DFT (PBEsol) run on LaScSn (I4/mmm, tetragonal) finished: elastic tensor component C33 = 118.8 GPa, elastic tensor component C44 = 10.57 GPa
rev-vdW-DF2 run on Janus SnSSe (P3m1, trigonal) finished: elastic tensor component C33 = 28.50 GPa, elastic tensor component C44 = 9.74 GPa
DFT (PBE) run on germanium(IV) oxide (R32, rhombohedral) finished: elastic tensor component C33 = 142.8 GPa, elastic tensor component C44 = 23.80 GPa, Voigt-Reuss-Hill Poisson ratio ν_VRH = 0.356, polycrystalline longitudinal elastic wave velocity v_l = 4.452 km/s, polycrystalline transverse sound velocity = 2.106 km/s, θ_D^el = 262.5 K; vs expt.: GeO2 (amorphous): Poisson's ratio = 0.214 (glass), Debye temperature = 309 K (low-temperature limit); GeO2 (rutile, P42/mnm): longitudinal speed of sound = 8.56 km/s (293 K, Hill average of single-crystal elastic constants, ultrasonic pulse), transverse speed of sound = 4.85 km/s (polycrystal)
PW91 run on ScV2N2Br (P-6m2, hexagonal) finished: elastic tensor component C33 = 374.1 GPa, elastic tensor component C44 = 22.21 GPa, Voigt-Reuss-Hill Poisson ratio ν_VRH = 0.323, polycrystalline longitudinal elastic wave velocity v_l = 6.500 km/s, polycrystalline transverse sound velocity = 3.321 km/s, θ_D^el = 468.6 K
GFN1-xTB (tight binding) run on WZrS3Se (P3m1, trigonal) (remark: doubtful: it relaxed to a cell whose proportions differ from the given one's by over 8%) finished: elastic tensor component C33 = 79.54 GPa, elastic tensor component C44 = 8.38 GPa, Voigt-Reuss-Hill Poisson ratio ν_VRH = 0.317
PBEsol+D3(BJ) run on wurtzite gallium monoarsenide finished: elastic tensor component C33 = 162.1 GPa, elastic tensor component C44 = 33.47 GPa, Voigt-Reuss-Hill Poisson ratio ν_VRH = 0.269, Vickers hardness predicted by an empirical model = 6.314 GPa, polycrystalline longitudinal elastic wave velocity v_l = 4.963 km/s, polycrystalline transverse sound velocity = 2.791 km/s; vs expt.: GaAs (F-43m): Poisson's ratio = 0.244 (isotropic average of measured elastic constants), longitudinal speed of sound = 5.24 km/s, transverse speed of sound = 3.35 km/s (single crystal, 300 K, piezoelectrically active shear mode); GaAs (phase not stated): Knoop hardness = 750 kgf/mm² (single crystal, 25 g indentation load)
DFT-LDA run on zirconium disulphide (P-3m1, trigonal) finished: elastic tensor component C33 = 60.24 GPa, elastic tensor component C44 = 16.73 GPa, Voigt-Reuss-Hill Poisson ratio ν_VRH = 0.216
PBE+D3(BJ) run on elemental selenium (P3_121, trigonal) finished: elastic tensor component C33 = 98.37 GPa, elastic tensor component C44 = 37.35 GPa; vs expt.: C33 = 74.1 GPa, C44 = 18.3 GPa (single crystal)